Computed values

formula	space group	system	method	remark	calculated smallest direct gap [eV]	measured
calcite-type gallium orthoborate	R-3c, rhombohedral	-	GW (G₀W₀@PBE)	-	6.667	-
MgZn3O4	P3m1	-0.5% biaxial strain in the (0001) plane	HSE06@PBE	-	2.879	MgZn3O4 (alloy, P63mc): band gap 3.83 eV (film, optical absorption)
TiSi3O8	P-4m2, tetragonal	at the lattice parameters of GeSi3O8	DFT (PBEsol)	-	4.578	-
NaAgCl2	P4/mmm	-	DFT (r2SCAN)	-	3.990	-
Cs2YAsSe	P-6m2, hexagonal	under uniaxial strain of +0.8% in the [11-20] direction	SCAN	doubtful: the gap is so narrow that the bands may be crossed or inverted	0.084	-
ordered Ge0.375Si0.625	Cmm2, orthorhombic	-	GW (G₀W₀@PBE)	-	0.814	-
monoclinic RbTaO3	C2/m	+1.2% uniaxial strain along [010]	DFT (PBEsol)	-	3.595	-
Sr2ZrTiO6	Amm2, orthorhombic	-	DFT (r2SCAN)	-	3.659	-
InAl2P3	Imm2, orthorhombic	at the lattice parameters of InAl2As3	HSE06@PBE	-	1.908	-
thallium bismuth ditelluride (TlBiTe2)	R-3m, rhombohedral	-	TPSS	-	0.505	-
Cs3SbAsI9	P3m1, trigonal	-	HSE06@PBE	-	2.093	-
Al3PAs2	P3m1	-	PBE+D3(BJ)	-	2.145	-